Calculated properties

| crystal | space group | functional | result | expt. |
|---|---|---|---|---|
| half-Heusler TiIrSb | - | DFT-HSE06 | calculated direct band gap 2.56 eV; bandgap calculated with spin–orbit coupling (SOC) 1.60 eV | smallest direct gap = 2.4 eV (powder, diffuse reflectance), optical gap = 2.4 eV (diffuse reflectance) |
| Ge2TeSe | P63mc | r2SCAN+rVV10 | atomic volume 26.0 Å3/atom | - |
| tetragonal Sr$_4$BiSbO | I4mm | DFT-r2SCAN | crystal density 5.28 g cm⁻³; energy relative to competing phases -3 meV atom⁻¹; E$_{coh}$ 3.89 eV per atom | - |
| hexagonal Ti$_2$AsSe | P-6m2 | anisotropic Eliashberg theory in PBEsol | superconducting transition temperature from anisotropic Eliashberg theory 0.1 K | - |